We ran r²SCAN on a neutral missing selenium atom (next to 1 Sn and 2 Ti) in a sheet of Se10Sn2Ti2Zr (calculated in a cell of 30 atoms) and found that its total spin magnetic moment of the cell is 2 Bohr magnetons and its highest spin magnetic moment among all atomic sites is 0.526 Bohr magnetons.
We ran r²SCAN on a neutral missing copper atom (next to 11 Cu and 1 Sb) in Cu8Sb in I4/mmm (27-atom simulation cell, Cu-rich chemical potentials) and found that its formation enthalpy is 0.9 eV.
We ran N12 on the (1 0 0) perovskite CaO3Sn surface (slab thickness = 11.4 Å) and found that its E_vac − E_VBM is 6.1 eV. As measured, CaO3Sn (Pnma) has an ionisation energy of 8.207 eV (film, 17 nm, in situ UPS).
We ran r2SCAN+rVV10 on B substituting for N (next to 6 Mo) in NbMo2CrN4 in P3m1 (1 in 16) and found that its electronic DOS in a window of about ±0.4 eV centered on the Fermi energy is 0.469 states/eV per atom.
We ran PET-OMat-S+D3(BJ) (machine-learned potential) on a 2D slab of ordered HfS1.5Se0.5 in P-3m1 (thickness 1 layer) and found that its cleaving energy is 0.4 J/m².
We ran r²SCAN on iron on the silicon site (site 2 of 4) in C5Ge3Si4Sn4 in P1 (1 in every 8 substituted) and found that its electronic DOS in a window of about ±0.4 eV centered on the Fermi energy is 0.121 states/eV per atom, its spin polarization ratio near the Fermi energy is 6.74 % and its highest spin magnetic moment among all atomic sites is 2.247 Bohr magnetons.
When AlFe in Pm-3m is calculated with WC, the electronic DOS in a window of about ±0.4 eV centered on the Fermi energy is 1.135 states/eV per atom, the spin polarization ratio near the Fermi energy is -64.73 % and the highest spin magnetic moment among all atomic sites is 0.741 Bohr magnetons. When it is measured, the ordered moment is 0 μB (for Fe).
When a neutral missing carbon atom (next to 1 Si) in CGeSiSn in Pm (32-atom host supercell, chemical potentials taken from the elemental phases) is calculated with GGA-PBEsol, the formation enthalpy is -0.8 eV.